Calculated properties

compound & symmetry & system & observed & method & volume [Å³/atom] \\
\hline
rutile-type O2Si & - & -2% uniaxial strain along [110] & unstrained O2Si (P42/mnm): volume 7.75 Å³/atom (diffraction) & BKS (force field) & 7.5 \\
LaPb3 & Pm-3m & - & volume 29.52 Å³/atom (diffraction) & DFT-PBEsol & 29.1 \\